Task: estimate the DD-r²SCANH result for Ga2SeTe2 in Cm, No. 8.
Answer: calculated electronic band gap 2.12 eV
Experiment gives Ga2SeTe2 (defect zincblende, vacancies without long-range order, F-43m) a band gap of 1.27 eV (optical transmission and reflectance).

Task: estimate the r²SCAN+D3(BJ)-ATM result for barium aluminum tantalum oxide (Ba2AlTaO6) in Fm-3m, No. 225 (under 4 GPa).
Answer: frequency of the lowest Γ-point optical mode (negative values denote imaginary frequencies) 147.1 1/cm, mean clamped-ion dielectric constant 4.330, zero-frequency electronic refractive index (directional average) 2.081 and birefringence (n_e − n_o) 0.000

Q: What does GGA-PBEsol give for Sc2Hf2O5Se2 in I4/mmm?
A: The θ_D from elastic constants is 371.7 K.

Q: What does HSE12 give for SrPbSe2 in R-3m (on the lattice of CaPbSe2)?
A: The calculated electronic band gap is 2.31 eV.